PBEsol run on Ba2LaNbO6 (C2/m), -1.2% biaxial strain in the (001) plane finished: cell volume per atom = 15.6 Å³ per atom [measured: unstrained Ba2LaNbO6 (C2/m): volume = 16.10 Å³/atom (diffraction)]
MACE-MPA-0 (machine-learned potential) run on In1 La2 O6 Sc1 (P2₁/c) finished: cell volume per atom = 14.0 Å³ per atom
MACE-MPA-0+D3(BJ) (machine-learned potential) run on Al4Se3S (P3m1), -3% biaxial strain in the (0001) plane finished: cell volume per atom = 22.8 Å³ per atom
GFN1-xTB (tight binding) run on α-Ge finished: cell volume per atom = 24.4 Å³ per atom [measured: volume = 22.64 Å³/atom (298 K, diffraction)]
LDA run on KCo2SbAs (I4mm) finished: cell volume per atom = 19.6 Å³ per atom
PBEsol run on ordered Sc₀.₅Ga₀.₅N (R-3m) finished: cell volume per atom = 10.3 Å³ per atom
GFN1-xTB (tight binding) run on ordered Si₀.₅Ge₀.₂₅Sn₀.₂₅ (Pmm2), +2% uniaxial strain along [001] finished: cell volume per atom = 24.8 Å³ per atom
CHGNet 0.3.0 (machine-learned potential) run on Cd1 Ga4 O8 Zn1 (F-43m), at 7.5 GPa finished: cell volume per atom = 10.9 Å³ per atom
r2SCAN run on zinc-blende SnC (F-43m) finished: cell volume per atom = 16.1 Å³ per atom
optB88-vdW run on Pb2TiHfO6 (Pmm2), -2% biaxial strain in the (001) plane finished: cell volume per atom = 13.7 Å³ per atom
PET-OMat-S (machine-learned potential) run on Ge1 Pd2 (P6₃/mmc), at 5 GPa finished: cell volume per atom = 14.9 Å³ per atom
PBEsol run on C1 Hf2 N2 Ti1 (Imm2), +2.25% biaxial strain in the (001) plane finished: cell volume per atom = 11.5 Å³ per atom
EAM (force field) run on Al1 Pt1 W6 (P-4m2) finished: cell volume per atom = 16.7 Å³ per atom
SevenNet-0 (machine-learned potential) run on V1 Zr2 (P-6m2) finished: cell volume per atom = 20.2 Å³ per atom
r2SCAN run on Hf3 N8 Si3 (Imm2), at 8 GPa finished: cell volume per atom = 10.7 Å³ per atom
optB88-vdW run on Br3 Zr1 (P6₃/mcm), +0.8% biaxial strain in the (11-20) plane finished: cell volume per atom = 31.1 Å³ per atom